Computed values

Within GGA-PBE, the (0001) face of quartz (silicon dioxide) (space group P3_221) (film thickness 5.5 Å) is found to have a calculated min. direct gap of 3.493 eV. In experiments on bulk SiO2 (P42/mnm), the optical gap is 8.75 eV (single crystal, 290 K, optical absorption threshold).
The (111) face of cubic rubidium sulphide (film thickness 9.0 Å) was studied in HSE06@PBE, where its calculated bandgap equals 2.63 eV.
The (100) face of α-niobium subcarbide (space group Pnma) (film thickness 5.4 Å) was studied in GGA-PBEsol, where its specific surface energy equals 3.41 J m-2.
wurtzite zinc sulphide (space group P6_3mc) was studied in revTPSS, where its calculated min. direct gap equals 2.429 eV. In the lab, it shows a band gap of 3.91 eV (2H, 2 K, gap at Gamma).
Within r2SCAN+SOC, CsAgF3 (space group I4/mcm) is found to have a density of states N(E) averaged over approximately E_F ± 0.4 eV of 0.254 states/eV per atom.
Within GGA-PBEsol, the (10-10) face of CuZn (space group R-3m) (film thickness 4.5 Å) is found to have an E_vac − E_F of 4.49 eV.
Within GGA-PBE, the (11-20) face of Rb2LiFeF6 (space group P-3m1) (film thickness 9.1 Å) is found to have a net magnetization of 0.50 μ_B/atom.
Within HSE, a 2D slab of Ga6Se3TeS2 (remark: doubtful) is found to have an electron affinity of 3.31 eV.